Calculated properties

triclinic Mg₂Hg₃Zn₂SbTe₆ [P1, triclinic], far configuration; HSE06 (remark: doubtful: the cells may differ in a second way, such as a distortion that only some of them made, so their differences needn't come from the stated change); theoretical maximum bandgap in the neighbourhood of the Fermi energy: 0.992 eV
MgGeO₃ ilmenite; sX-LDA; theoretical maximum bandgap in the neighbourhood of the Fermi energy: 5.735 eV; theoretical energy of the lowest unoccupied state relative to the highest occupied state: 5.735 eV; vs observed: MgGeO3 (Pbca): optical gap = 5.68 eV (polycrystal, 295 K, diffuse reflectance)
PdSnSe₄, neutral Se-site vacancy (next to 2 Pd and 1 Sn) in a sheet, 36 atoms/cell; HSEsol (remark: doubtful); theoretical maximum bandgap in the neighbourhood of the Fermi energy: 0.470 eV; theoretical energy of the lowest unoccupied state relative to the highest occupied state: 0.470 eV
InAl5Sb6 [Cm]; r²SCAN+rVV10; theoretical maximum bandgap in the neighbourhood of the Fermi energy: 1.149 eV; theoretical energy of the lowest unoccupied state relative to the highest occupied state: 1.149 eV
HP-clinoenstatite MgSiO₃; HSE06; theoretical maximum bandgap in the neighbourhood of the Fermi energy: 6.640 eV; theoretical energy of the lowest unoccupied state relative to the highest occupied state: 6.640 eV; vs observed: MgSiO3 (enstatite, Pbca): band gap = 8.8 eV (300 K, normal-incidence specular reflectance)
orthorhombic CaTiO3 [Pnma], Zr substituting for Ti, 1 in 8; PBEsol; theoretical maximum bandgap in the neighbourhood of the Fermi energy: 2.489 eV; theoretical energy of the lowest unoccupied state relative to the highest occupied state: 2.489 eV; vs observed: undoped CaTiO3 (Pnma): band gap = 3.2 eV (powder, 295 K, UV-vis absorption)
triclinic Pb₅CdSe₃Te₃ [P1, triclinic], neutral Cd-on-Te antisite (next to 6 Pb), 24 atoms/cell; HSE06; theoretical maximum bandgap in the neighbourhood of the Fermi energy: 0.649 eV; theoretical energy of the lowest unoccupied state relative to the highest occupied state: 0.000 eV
cinnabar-type HgSe, Bi-for-Se substitution, substituted fraction x = 1/12; HSE06+D3(BJ); theoretical maximum bandgap in the neighbourhood of the Fermi energy: 0.480 eV; theoretical energy of the lowest unoccupied state relative to the highest occupied state: 0.480 eV; net spin magnetisation per cell: 0.997 μB; largest atomic spin magnetic moment: 0.318 μB; vs observed: undoped HgSe (F-43m): band gap = 0.0 eV (zero-gap material)
double perovskite Sr2AlTaO6 [Fm-3m], Fe substituting for Ta, 1 in 4; HSE06; theoretical maximum bandgap in the neighbourhood of the Fermi energy: 2.190 eV; theoretical energy of the lowest unoccupied state relative to the highest occupied state: 2.190 eV; net spin magnetisation per cell: 3 μB; largest atomic spin magnetic moment: 2.772 μB
petedunnite (CaZnSi2O6) [C2/c], B substituting for Si, 1 in 8; DD-r²SCANH (remark: doubtful); theoretical maximum bandgap in the neighbourhood of the Fermi energy: 4.799 eV
MgInAlO4 [Cm], Si substituting for Al (4-fold site), 1 in 4; LDA; theoretical maximum bandgap in the neighbourhood of the Fermi energy: 1.278 eV; theoretical energy of the lowest unoccupied state relative to the highest occupied state: 0.000 eV
orthorhombic In₃GaAl₃P₇ [Imm2, orthorhombic], neutral Li in an interstitial position, 28 atoms/cell; vdW-DF3-opt2; theoretical maximum bandgap in the neighbourhood of the Fermi energy: 1.303 eV; theoretical energy of the lowest unoccupied state relative to the highest occupied state: 0.000 eV
rhombohedral AcGaF₆ [R-3m, rhombohedral], neutral F self-interstitial, 24 atoms/cell; HSE06; theoretical maximum bandgap in the neighbourhood of the Fermi energy: 5.819 eV; theoretical energy of the lowest unoccupied state relative to the highest occupied state: 2.276 eV; net spin magnetisation per cell: 1 μB; largest atomic spin magnetic moment: 0.572 μB
orthorhombic Sr₃Sn₂O₇ [Cmcm, orthorhombic], Ge-for-O substitution (site 1 of 4), substituted fraction x = 1/14; HISS (remark: doubtful); theoretical maximum bandgap in the neighbourhood of the Fermi energy: 1.119 eV
In7GaSe5S3 [P3m1]; N12; theoretical maximum bandgap in the neighbourhood of the Fermi energy: 0.426 eV; theoretical energy of the lowest unoccupied state relative to the highest occupied state: 0.426 eV
orthorhombic Ag₃PS₄ [Pmn2₁, orthorhombic], Te-for-S substitution (site 2 of 3), substituted fraction x = 1/16; DD-r²SCANH; theoretical maximum bandgap in the neighbourhood of the Fermi energy: 2.015 eV; theoretical energy of the lowest unoccupied state relative to the highest occupied state: 2.015 eV; vs observed: undoped Ag3PS4 (Pmn21): band gap = 2.43 eV (powder, diffuse reflectance)